DFT results

orthorhombic ordered PbS0.25Se0.75 (Cmmm) was studied in SOGGA (remark: doubtful: the gap is so narrow that the bands may be crossed or inverted), where its computed band gap equals 0.02 eV.
monoclinic Hf3Ta2Co2 (C2/m) (under 4 GPa pressure) was studied in DFT (PBEsol), where its volume equals 16.6 Å³/atom.
Within DFT (r2SCAN), rhombohedral Mg3Hg4Se2Te5 (R3m) is found to have a computed smallest direct gap of 0.181 eV.
Within optB88-vdW, cubic RbKHgTe (F-43m) is found to have a hole mass (harmonic mean over directions) of 0.590 m_e, a shear modulus (Hill average) of 10.50 GPa, a Young's modulus (Hill average) of 26.61 GPa, an elastic constant C11 of 29.77 GPa and an elastic constant C12 of 13.65 GPa.
Within hybrid DFT (HSE06), trigonal TiMo3Se2Te6 (P3m1) is found to have a computed band gap of 0.00 eV.
tetragonal Sc2VPO8 (I-4m2) (under 1.5 GPa pressure) was studied in hybrid DFT (HSE06), where its lattice constant a equals 6.684 Å, its lattice constant c equals 5.930 Å, its density equals 3.759 g/cm³, its mean distance to the nearest neighbour equals 1.701 Å, its shortest distance from V to its first shell of neighbours equals 1.686 Å and its longest distance from V to its first shell of neighbours equals 1.686 Å.
MoW2C (Cmcm) was studied in DFT (PBEsol), where its formation energy equals 0.09 eV/atom.
Within DFT (r2SCAN), monoclinic Ca2LaNbO6 (C2/m) is found to have a hole mass (harmonic mean over directions) of 2.314 m_e.
Within PBEsol+DMFT, rhombohedral Fe4NiGa2 (R-3m) ((0001) in-plane biaxial strain of -1.5%) is found to have a computed band gap of 0.00 eV.
trigonal BaAgAlF6 (P312) (under 1.5 GPa pressure) was studied in HSEsol, where its onset of strong absorption (10 per μm) equals 8.228 eV, its reflectance at 589 nm equals 3.319 %, its refractive index at 589 nm equals 1.446, its extinction coefficient at 589 nm equals 0.000, its refractive index at 193 nm equals 1.551 and its extinction coefficient at 193 nm equals 0.017.
Within MACE-MPA-0 (machine-learned potential), tetragonal CrPt6P (P4/mmm) is found to have a bulk modulus of 215 GPa.
Within MS1, cubic NbIrCu4 (F-43m) is found to have a volume of 12.4 Å³/atom.
Ni3In (Pm-3m) (+4.5% shear strain between [001] and [110]) was studied in MS2, where its density of states within about 0.2 eV of the Fermi level equals 0.553 states/eV per atom, its mean Fermi velocity equals 3.247 10⁵ m/s, its spin polarisation near the Fermi level equals -46.63 % and its largest spin moment on one atom equals 0.414 μB.
Experiment gives unstrained MnSi (B20, P213) a saturation moment per atom of 0.2 μB (spontaneous moment per Mn; helimagnetic in zero field). B20 MnSi (P213) (+1.5% uniaxial strain along [001]) was studied in DFT (r2SCAN), where its net magnetic moment equals 1.04 μB/atom.
Within DFT (PBEsol), tetragonal Co4PtNi4 (I4/mmm) is found to have a lattice constant a of 7.478 Å, a lattice constant c of 3.525 Å, a density of 11.22 g/cm³ and a mean distance to the nearest neighbour of 2.410 Å.
cubic Cs2NaYbCl6 (Fm-3m) was studied in hybrid DFT (HSE06), where its mean electron effective mass equals 0.38 m_e.
Within MACE-MPA-0 (machine-learned potential), orthorhombic Li2CdSiSe2Te2 (Fmm2) is found to have a formation energy of -0.67 eV/atom.
Experimentally, C16H6N4O4 (P21) at ambient pressure has a volume of 10.83 Å³/atom (100 K, diffraction). Within HSE06+D3(BJ), monoclinic C16H6N4O4 (P21) (under 3 GPa pressure) (remark: doubtful: the cell isn't fully relaxed) is found to have a volume of 9.4 Å³/atom.
Within evGW0@r2SCAN, rhombohedral MgZnSeTe (R3m) is found to have a computed band gap of 2.10 eV.
Within vdW-DF2, trigonal HfW2S8 (P-3m1) (remark: without LO-TO splitting) is found to have a highest zone-center phonon frequency of 496 cm-1.
monoclinic Mn3FeB3C (Pm) ((001) in-plane biaxial strain of +1.6%) was studied in DFT (r2SCAN), where its density of states within about 0.2 eV of the Fermi level equals 0.428 states/eV per atom, its spin polarisation near the Fermi level equals -4.54 % and its largest spin moment on one atom equals 2.503 μB.
Within RPA@r2SCAN, CaAl2SnO6 (P-3m1) is found to have a formation energy of -2.72 eV/atom.
Within optB88-vdW, hexagonal CsRbLa2O4 (P-6m2) is found to have a computed band gap of 3.17 eV.
Within r2SCAN+D3(BJ), tetragonal CuScTe2 (P-4m2) (remark: without LO-TO splitting) is found to have a highest zone-center phonon frequency of 274 cm-1.
Within hybrid DFT (HSE06), tetragonal Mg2SnSiN4 (I-42m) (under 3 GPa pressure) is found to have a volume of 11.8 Å³/atom.
Within DFT (PBEsol), monoclinic CrNi2Te4 (C2/m) is found to have a formation energy of -0.20 eV/atom.
orthorhombic Y2Ni2Al (Immm) was studied in DFT (r2SCAN), where its density of states within about 0.2 eV of the Fermi level equals 0.656 states/eV per atom.
Pt2NiTi3 (R3m) was studied in hybrid DFT (HSE06), where its volume equals 17.7 Å³/atom.
Within MACE-MPA-0 (machine-learned potential), trigonal Hf3ZrO2Te2 (P3m1) (lattice fixed to that of Hf3ZrC2Te2) is found to have a shear modulus (Hill average) of 50.58 GPa, a Young's modulus (Hill average) of 135.8 GPa, an elastic constant C11 of 187.5 GPa, an elastic constant C12 of 109.4 GPa, an elastic constant C13 of 121.0 GPa and an elastic constant C33 of 218.8 GPa.
Within r2SCAN+SOC, tetragonal LiIn2BiSe2 (I-4m2) is found to have a formation energy of -0.66 eV/atom.
Within TM, hexagonal UPt4B (P6/mmm) is found to have a density of states within about 0.4 eV of the Fermi level of 0.867 states/eV per atom, a spin polarisation near the Fermi level of 58.92 % and a largest spin moment on one atom of 2.169 μB.
Within HSEsol, cubic TiFePtZn (F-43m) (remark: doubtful) is found to have a computed band gap of 0.60 eV.